First-principles data

Crystal & Symmetry & System & expt. & Method & Mean atomic volume [Å³ per atom] \\
\hline
SnSi₅C₄Ge₂ & P3m1 & biaxial ε_∥ = +1.5%, (101̄0) plane & - & PET-MAD-S 1.6 (machine-learned potential) & 14.6 \\
MgSiAs₂ (magnesium silicon arsenide) & R3̄m & - & - & DFT-PBEsol & 18.7 \\
ordered Ta₀.₅Nb₀.₅N & P6̄m2 & - & - & DFT-PBEsol & 10.7 \\
Al₂Ga₃ScN₆ & P3m1 & - & - & DFT-PBE & 11.8 \\
AlGaNAs & P3m1 & biaxial ε_∥ = -1%, (0001) plane & - & DFT-PBEsol & 16.2 \\
Sn₂Cu₃Pd₃ & R3m & - & - & PET-OMat-S (machine-learned potential) & 15.6 \\
MgSn5O6 & Pm & - & - & r2SCAN+D3(BJ) & 18.1 \\
SnGa₈GeO₁₆ & P1̄ & biaxial ε_∥ = -1%, (010) plane & - & MACE-MPA-0+D3(BJ) (machine-learned potential) & 11.4 \\
BiYTe₃ & R3m & biaxial ε_∥ = -0.8%, (0001) plane & - & PBE+D3(BJ) & 32.8 \\
ordered Sn₀.₅Si₀.₅O₂ & P2₁ & biaxial ε_∥ = +3%, (001) plane & - & MACE-MPA-0+D3(BJ) (machine-learned potential) & 18.5 \\
TiZrSr₂O₆ & Fm3̄m & - & - & PET-MAD-S 1.6+D3(BJ) (machine-learned potential) & 12.9 \\
PbPd₂Y₂ & P4/mbm & ε_[001] = +1%, uniaxial & unstrained PbPd2Y2 (P4/mbm): volume 21.95 Å³/atom (diffraction) & PET-OMat-S (machine-learned potential) & 22.9 \\